{"formula": "Bi2AlCs3", "sg": "P21/c", "xc": "r2SCAN+rVV10", "calculated energy gap [eV]": 0.8}
{"formula": "orthorhombic NiGe", "sg": "Pnma", "case": "spin-orbit: if heavy", "xc": "DFT (r2SCAN)", "lowest principal value of ρ_e-ph at 300 K from r2SCAN with any correction for spin-orbit interaction [μΩ cm]": 9.61, "resistivity anisotropy ρ_max/ρ_min (r2SCAN, with any spin-orbit correction)": 1.25, "ρ_ph(77 K) from Ziman's formula (r2SCAN, with any SOC correction) [μΩ cm]": 1.59, "phonon-limited TCR at 300 K (r2SCAN, including any SOC correction) [% per K]": 0.366, "τ_Drude(300 K) [fs]": 17.2, "Drude plasma frequency calculated with r2SCAN [eV]": 5.12}
{"formula": "orthorhombic LaGaO3", "sg": "Pnma", "case": "wavelength: 193, thickness: 2000, diameter: 80, bias: 5, gap: HSE06, bands: semilocal", "xc": "AMSET (on r2SCAN's bands)", "electron drift mobility in the photodiode [cm²/(V s)]": 69.3, "hole mobility in the photodiode [cm²/(V s)]": 6.7}
{"formula": "Ni5GeO8", "sg": "C2/m", "xc": "r2SCAN+U", "mean atomic volume [Å³/atom]": 10}
{"formula": "Zr12Mg3N16", "sg": "Im-3m", "xc": "r2SCAN, from the optical spectrum", "Drude plasma frequency [eV]": 5.03}
{"formula": "Mg3GeSe4", "sg": "P4/nmm", "xc": "hybrid DFT (HSE06)", "calculated energy gap [eV]": 0.9}
{"formula": "Ga2ZnGeN4", "sg": "I-42m", "xc": "DFT (r2SCAN)", "calculated energy gap [eV]": 2.1, "measured": "Ga2ZnGeN4 (alloy, P63mc): band gap 3.02 eV"}
{"formula": "IrPSe", "sg": "Pca21", "case": "wavelength: 430, thickness: 400, diameter: 20, bias: 0.8, gap: HSE06, bands: semilocal", "xc": "HSE06, with r2SCAN's spin-orbit correction", "calculated bandgap of the photodiode absorber [eV]": 2.02}